YFe4P2 (P42/mnm); GGA-PBE; E_f: -0.70 eV/atom
NiCoSi2 (Pmc21, #26); GGA-PBEsol; E_f: -0.63 eV/atom
ordered Sn0.25Si0.75O2 (C2/m, #12); GGA-PBE; E_f: -2.28 eV/atom
ordered Cd0.5Hg0.5Se (P-4m2, #115); GGA-PBE; E_f: -0.48 eV/atom
NbTa2MoC4 (Cmm2); MACE-MPA-0 (machine-learned potential); E_f: -0.21 eV/atom
PbZnS2 (P-4m2); PET-OMat-S (machine-learned potential); E_f: -0.50 eV/atom
PbTiBa2O6 (P4/mmm, #123); MACE-MPA-0 (machine-learned potential); E_f: -2.50 eV/atom
TiHfN2O (Cm, #8); r²SCAN (remark: doubtful: it includes the strain energy of another functional's geometry); E_f: -2.29 eV/atom
ordered Ge1.5Si1.5N4 (R3, #146); SevenNet-l3i5 (machine-learned potential); E_f: -0.52 eV/atom
GaPdLiCl6 (P-31c, #163); WC (remark: doubtful: it includes the strain energy of another functional's geometry); E_f: -0.99 eV/atom
CuCo3 (Cmmm, #65); PET-OMat-S (machine-learned potential); E_f: 0.12 eV/atom
Al2CoNi (P4/mmm); GGA-PBE (remark: doubtful: it includes the strain energy of another functional's geometry); E_f: -0.60 eV/atom
AlBAsSb (R3m, #160); DFT-LDA; E_f: 0.26 eV/atom
Ga3Pb5 (Pmmm, #47); revTPSS (remark: doubtful: it includes the strain energy of another functional's geometry); E_f: 0.06 eV/atom
L12 SnPt3 (Pm-3m, #221); MS2; E_f: -0.45 eV/atom [experiment: formation enthalpy -200.8 kJ/mol, or -0.5204 eV/atom (298 K, direct calorimetry)]
Au2NaLa3O6 (C2/m, #12); GGA-PBEsol; E_f: -2.39 eV/atom
WTaSe4, free-standing 2D crystal; PET-MAD-S 1.6 (machine-learned potential); E_f: -0.77 eV/atom
ordered ZnS0.5Se0.25Te0.25 (P3m1, #156); PET-OMat-S (machine-learned potential); E_f: -0.65 eV/atom
Sn5SbAs6 (Cm); rev-vdW-DF2 (remark: doubtful: it includes the strain energy of another functional's geometry); E_f: 0.00 eV/atom
Si2C (disilicon carbide) (P-3m1, #164); r²SCAN (remark: doubtful: it includes the strain energy of another functional's geometry); E_f: 1.09 eV/atom
AgSrLaTeO6 (F-43m); PBE+D3 (remark: doubtful: it includes the strain energy of another functional's geometry); E_f: -1.77 eV/atom
B2NP (P3m1, #156); SevenNet-l3i5 (machine-learned potential) (remark: doubtful: it relaxed to a cell whose proportions differ from the given one's by over 8%); E_f: -0.30 eV/atom
SnMnSrO4 (P212121, #19); PBE+U; E_f: -2.32 eV/atom
AlScInLaO6 (I-4, #82); GGA-PBEsol; E_f: -2.90 eV/atom